DFT results

Crystal	Symmetry	experiment	Functional	Result
Sc3YS8	P1, No. 1	-	DFT-PBEsol	polycrystalline longitudinal elastic wave velocity vl 6.216 km/s; isotropic aggregate VS 3.251 km/s; Debye temperature derived from elastic moduli 400.5 K
defect chalcopyrite Ga2MnSe4	-	band gap = 2.5 eV (single crystal, 298 K, optical absorption edge)	DFT (LDA)	computed bandgap 0.24 eV
Y3InSc2N6	P-3m1, No. 164	-	PET-OMAD-S+D3(BJ) (machine-learned potential)	G_Hill 119.0 GPa; VRH-averaged elastic modulus E 293.6 GPa; second-order elastic constant C11 351.5 GPa; second-order elastic constant C12 103.0 GPa; second-order elastic constant C13 100.4 GPa; second-order elastic constant C33 344.0 GPa
GaHgI4	P-1, No. 2	-	PET-MAD-S 1.6+D3(BJ) (machine-learned potential)	average volume per atom 38.4 Å3/atom